RuIr2NbO8 (Imm2) by WC (remark: doubtful: it includes the strain energy of another functional's geometry) => E_form -1.37 eV per atom
ordered CuMnAs0.5Sb0.5 (P21/m), -4.5% uniaxial strain along [100], other dimensions held by SevenNet-0 (machine-learned potential) => strain energy E_s 14.12 meV per atom, uniaxial tensile stress (negative in compression) -7.154 GPa
Sr2TiNbO6 (strontium titanium niobium oxide) (P4/mmm), +1.6% biaxial strain in the (110) plane by PET-OMat-S (machine-learned potential) => volume per atom 13.3 Å^3/atom
CaNiSi2O6 (C2/c) by MACE-MPA-0 (machine-learned potential) => volume per atom 11.4 Å^3/atom [observed: volume = 10.88 Å³/atom (diffraction)]
ordered LiCaAs0.5Sb0.5 (P4mm) by HSE06@PBE => calculated min. direct gap 1.697 eV
YSc4N5 (C2/m), -4.5% biaxial strain in the (010) plane by PET-OMAD-S (machine-learned potential) => strain energy E_s 70.47 meV per atom, ⟨σ_∥⟩ (tension positive) -22.74 GPa
Al2O3 (aluminum oxide) (R-3) by GGA-PBEsol => ⟨ε_∞⟩ 3.202, n_avg (long-wavelength limit, mean over directions) 1.790, n_e − n_o -0.043 [observed: Al2O3 (amorphous): electronic permittivity = 3.2; Al2O3 (phase not stated): refractive index = 1.765 (calcined alumina, at least 99.1% pure); Al2O3 (sapphire, R-3c): size of the birefringence = 0.008 (single crystal, at 1053 nm)]
Bi2Se2Te, isolated sheet, +1.6% biaxial strain in its plane by DFT-LDA (remark: without LO-TO splitting) => top zone-centre optical mode 167 1/cm